DFT results

formula; space group; functional; result; observed
ScZr₂N₃I₂; R3m, rhombohedral; r2SCAN+rVV10; bulk modulus 64 GPa; -
MnGe (manganese monogermanide); P6₃/mmc, hexagonal; r2SCAN meta-GGA; bulk modulus 94 GPa; MnGe (cubic B20, P213): bulk modulus 106 GPa (powder, neutron diffraction under pressure)
Ag₄PtSe₃; P-1, triclinic; r2SCAN+rVV10; "density 8.75 g/cm³; energy above competing phases 59 meV/atom; cohesive energy 3.52 eV/atom; states at Fermi level 0.10 per eV per atom"; -
VMoC; Pna2₁, orthorhombic; r2SCAN meta-GGA; energy of formation -0.38 eV per atom; -